Computed values

| Crystal | Symmetry | Case | expt. | Method | Remark | Result |
|---|---|---|---|---|---|---|
| Ge2SrZn2 | I4/mmm, tetragonal | (001)-plane biaxial strain: +2% | - | PBE | - | density of states within about 0.2 eV of the Fermi level 0.235 states/eV per atom; energy relative to the unstrained cell 4.429 meV/atom; mean in-plane stress, positive in tension 1.656 GPa |
| Ga2SeTe | P-3m1, trigonal | +1.5% [1-100] uniaxial strain | - | r²SCAN+rVV10 | without LO-TO splitting | highest zone-center phonon frequency 294 cm⁻¹ |
| Al2Ga4P5Sb | Pm, monoclinic | - | - | PBEsol | - | density 3.921 g/cm³; mean distance to the nearest neighbour 2.376 Å; lattice constant a 6.808 Å; lattice constant b 3.933 Å; lattice constant c 9.642 Å; β of the conventional cell 90.06 ° |
| Mg2SnGeO6 | R3 | - | - | rigid-ion Morse (force field) | - | elastic constant C44 57.73 GPa; Poisson's ratio (Hill average) 0.294; longitudinal speed of sound in a polycrystal 7.187 km/s; transverse speed of sound in a polycrystal 3.884 km/s; elastic Debye temperature 586.4 K |
| h-boron nitride | P6_3/mmc, hexagonal | - | BN (hexagonal (layered), P63/mmc): smallest direct gap 6.42 eV (film, 300 K, photocurrent excitation spectroscopy) | HSE06 | - | computed smallest direct gap 4.791 eV |
| NbS2Se2Sn | P3m1, trigonal | - | - | PBE+D3(BJ) | - | volume 21.3 Å³ per atom |
| Au4CeSi2 | Cmmm, orthorhombic | (100)-plane biaxial strain: +3% | - | PBE | - | largest spin moment on one atom 0.680 μB; mean in-plane stress, positive in tension 4.503 GPa |
| BaF4Sr | P4/mmm, tetragonal | - | - | PBE+D3(BJ) | - | mean electron effective mass 0.53 electron masses |
| Al2BiLaO6 | P4/nbm, tetragonal | - | - | PBEsol | - | volume 10.7 Å³ per atom |
| Cl2CsRb | P-3m1, trigonal | (0001)-plane biaxial strain: +3% | - | GW (G0W0@PBE) | - | computed band gap 7.59 eV |
| 24R-silicon carbide | - | +1.5% [11-20] uniaxial strain, lateral dimensions fixed | unstrained SiC (α, P63mc): hole mass 1 m_e (weighted average) | GFN1-xTB (tight binding) | - | hole mass (harmonic mean over directions) 0.844 m_e |
| MoN2Zr | P-6m2, hexagonal | - | - | PBEsol | - | volume 10.9 Å³ per atom |
| FeKSe2 | C2/c, monoclinic | (001)-plane biaxial strain: -0.75% | - | LDA | - | net magnetic moment 0.00 μB per atom |
| HfN8TiZr6 | P2/m, monoclinic | - | - | PBE | doubtful: it includes the strain energy of another functional's geometry | formation energy -1.83 eV per atom |
| O8Si2SnTi | P3, trigonal | ordered P3 structure with 50% unlike-atom pairs | - | PBE | - | formation energy -2.47 eV per atom |
| Cd2MgO4Zn | Cmc2_1, orthorhombic | - | - | PBEsol | - | volume 13.9 Å³ per atom |
| BaCaHf2O6 | P4/mmm | - | - | vdW-DF-cx | - | mean electron effective mass 0.48 electron masses |
| CoFe4 | R-3m, rhombohedral | (0001)-plane biaxial strain: -2.4% | - | EAM (force field) | - | energy relative to the unstrained cell 12.64 meV/atom; mean in-plane stress, positive in tension -7.917 GPa |
| AgBiO2 | Pmc2_1, orthorhombic | (001)-plane biaxial strain: -2% | - | PBE+D3 | - | volume 16.1 Å³ per atom |
| CdZnAsI | R3m | -3% biaxial strain in the (0001) plane, other dimensions held | - | PET-OMAD-S (machine-learned potential) | without LO-TO splitting | highest zone-center phonon frequency 266 cm⁻¹ |
| Ag2GaPt | F-43m, cubic | - | - | r²SCAN | - | volume 16.0 Å³ per atom |
| Al2AsGa2P3 | Pm, monoclinic | +0.8% [100] uniaxial strain | - | HSE06@PBE | - | computed band gap 1.90 eV |
| Si2TiZr | Pmn2_1, orthorhombic | (010)-plane biaxial strain: -0.8% | - | PBE | - | computed band gap 0.00 eV |
| AlN | F-43m | - | AlN (F-43m): smallest direct gap 5.93 eV (film, spectroscopic ellipsometry) | rev-vdW-DF2 | - | computed smallest direct gap 4.024 eV |
| CGeSiSn | Pmm2, orthorhombic | pressure: 10 GPa | - | PET-OMat-S (machine-learned potential) | - | volume 16.9 Å³ per atom |
| silver | Fm-3m, cubic | - | C44 46.1 GPa (single crystal), Poisson's ratio 0.367 (isotropic), longitudinal speed of sound 3650 m/s (298 K), transverse speed of sound 1.59 km/s (293 K, isotropic solid), Debye temperature 225 K (compiled low-temperature limit) | PBE | - | elastic constant C44 41.51 GPa; Poisson's ratio (Hill average) 0.362; longitudinal speed of sound in a polycrystal 3.560 km/s; transverse speed of sound in a polycrystal 1.654 km/s; elastic Debye temperature 212.3 K |
| AsIn6P4Sb | Cm, monoclinic | - | - | PBEsol+D3(BJ) | doubtful: the gap is so narrow that the bands may be crossed or inverted | computed band gap 0.05 eV |
| AgRb2Sb | Cmcm, orthorhombic | (100)-plane biaxial strain: -0.8% | - | HSE06@PBE | - | computed band gap 1.81 eV |
| cubic BaSnO3 | Pm-3m | started as P4mm | - | PBE | - | formation energy -2.17 eV per atom |
| InSbSe3 | R3m, rhombohedral | pressure: 8 GPa | - | r²SCAN | - | density of states within about 0.2 eV of the Fermi level 0.328 states/eV per atom |
| AlCu | P4/mmm, tetragonal | (001)-plane biaxial strain: +2.25% | - | r²SCAN | - | density of states within about 0.2 eV of the Fermi level 0.279 states/eV per atom; mean Fermi velocity 9.010 10⁵ m/s; mean in-plane stress, positive in tension 0.849 GPa |
| ScGaZnO4 | R3m | - | - | LDA | - | volume 11.0 Å³ per atom |